Calculated properties

| compound | space group | case | experiment | theory | remark | result |
|---|---|---|---|---|---|---|
| WMoS3Te | P3m1 | +0.75% shear strain between [1-100] and [0001] | - | LDA | - | directional harmonic mean hole mass ⟨1/mh*⟩⁻¹ 0.844 m0 |
| β-tetraphosphorus pentasulfide | - | [100]–[010] shear strain: +3.6% | - | rev-vdW-DF2 | doubtful | effective mass of electrons 0.82 m0 |
| N1 Ru1 W1 | P4/nmm | [100] axis strained uniaxially by +2.4% | - | PET-OMat-S (machine-learned potential) | - | E_strain 9.665 meV/atom; uniaxial stress σ (positive in tension) 10.66 GPa |
| NbRe3S4Te4 | R3m | - | - | r²SCAN | - | atomic volume 22.4 Å³ per atom |
| K1 O1 Rb1 | P4/nmm | - | - | GGA-PBEsol | doubtful | directional harmonic mean hole mass ⟨1/mh*⟩⁻¹ 3.463 m0 |
| O4 Sb2 Se1 | C2/m | under 6 GPa | - | LDA | - | atomic volume 20.0 Å³ per atom |
| A15 V3Si | Pm-3n | +2% biaxial strain in the (001) plane, other dimensions held | unstrained V3Si (Pm-3n): band gap = 0 eV (a metal, no gap) | GGA-PBEsol | - | calculated VBM–CBM gap 0.00 eV |
| Ba1 I1 P1 | Cc | -1.2% biaxial strain parallel to (100) | - | HSE06@PBE | - | calculated direct gap Eg,dir 0.812 eV |
| diplatinum silicide | I4/mmm | -0.5% biaxial strain parallel to (001) | unstrained Pt2Si (I4/mmm): volume = 15.49 Å³/atom (diffraction) | GGA-PBEsol | - | atomic volume 15.2 Å³ per atom |
| ordered Mg0.5Zn0.5Te | P3m1 | +3% biaxial strain parallel to (11-20) | - | GGA-PBEsol | - | atomic volume 31.7 Å³ per atom |
| Ge1 Hf3 O8 | Cmmm | under 6 GPa | - | r²SCAN | - | longest O bond length in the first coordination shell 2.526 Å; change in cell volume -2.155 % |
| Co1 Ti1 | P-6m2 | - | - | GGA-PBEsol | - | atomic volume 12.9 Å³ per atom |